First-principles data

| crystal | space group | theory | atomic volume [Å³ per atom] | experimental value |
|---|---|---|---|---|
| Mg4NbRh4Ga | R-3m | r²SCAN | 15.5 | - |
| rhombohedral PaNF | #166 | r²SCAN | 14.5 | - |
| trigonal InSe | #164 | r²SCAN | 30.9 | - |
| triclinic SrSn$_3$Nb$_8$O$_{24}$ | #1 | r²SCAN | 13.0 | - |
| orthorhombic Be$_2$PN$_3$ | #36 | r²SCAN | 7.8 | - |
| rhombohedral Sn$_2$SbTe | #166 | r2SCAN+rVV10 | 30.9 | - |
| orthorhombic Ba$_4$Cu$_3$O$_6$(O$_2$) | #63 | r²SCAN | 16.5 | - |
| trigonal SmTa$_{26}$BC$_{26}$ | #164 | r²SCAN | 11.3 | - |
| orthorhombic W$_2$O$_4$(P$_2$O$_7$) | #62 | r2SCAN+rVV10 | 13.9 | - |
| B2 LuIr | - | r²SCAN | 18.6 | volume = 18.50 Å³/atom (diffraction) |
| trigonal Zr$_2$Ta$_2$SnC$_3$Sb | #156 | r2SCAN+rVV10 | 16.1 | - |
| NaCaTiNbO6 | R3 | GGA-PBEsol | 11.6 | - |